Simulation summary

GGA-PBEsol gives TaWSi [P3m1, #156] a ρ of 13.37 g/cc, an average nearest-neighbor distance ⟨d_NN⟩ of 2.557 Å, an a of 3.170 Å, a lattice parameter c of 5.607 Å and an average W-site bond length (6 nearest neighbors) of 2.611 Å.

GGA-PBEsol gives TaGa3 [I4/mmm] a mean atomic volume of 15 Å³ per atom. Experimentally, TaGa3 (I4/mmm) has a volume of 16.05 Å³/atom (diffraction).

GGA-PBEsol gives CaF2-type PtAl₂ (at a pressure of 1.5 GPa) a near-Fermi-level density of states (DOS, window half-width ≈ 0.2 eV) of 0.389 states/eV per atom, a ⟨v_F⟩ of 9.953 10⁵ m/s, a direction-averaged Drude plasma frequency of 8.010 eV and a product of resistivity and electron mean free path, averaged over directions of 8.159 10⁻¹⁶ Ω m².

GGA-PBEsol predicts that Ti [Fm3̄m, #225] has an a of 4.057 Å, a ρ of 4.762 g/cc and an average nearest-neighbor distance ⟨d_NN⟩ of 2.869 Å. In the lab, Ti (fcc, Fm-3m) shows a = 4.02 Å (film, nanostructure, nanocrystalline, initial growth stage, ion-beam sputtered). In the lab, Ti (α, hexagonal, P63/mmc) shows a density of 4.5 g/cm³.

GGA-PBEsol predicts that SrGaSnH [P3m1] (+3% uniaxial strain along [0001]) has a stiffness matrix element C33 of 49.97 GPa, a stiffness matrix element C44 of 28.36 GPa, an energy relative to the unstrained structure of 2.715 meV per atom, a σ (uniaxial, tension positive) of 1.389 GPa, a Poisson's ratio (Hill) of 0.197 and a polycrystalline P-wave velocity of 3.959 km s⁻¹.

revPBE gives ScAuGe [P6₃mc, #186] a formation energy of -0.7 eV atom⁻¹.

r²SCAN predicts that InBNAs [R3m] has a formation energy of -0.1 eV atom⁻¹.

PET-OMAD-S (machine-learned potential) predicts that ZnTe [F4̄3m, #216] (at a pressure of 2 GPa) (remark: without LO-TO splitting) has a highest phonon wavenumber at q = 0 (without LO–TO splitting) of 196 cm^-1. Experimentally, ZnTe (zinc blende, F-43m) at ambient pressure has a highest zone-centre phonon of 177 cm⁻¹ (single crystal, 300 K, off-resonance Raman).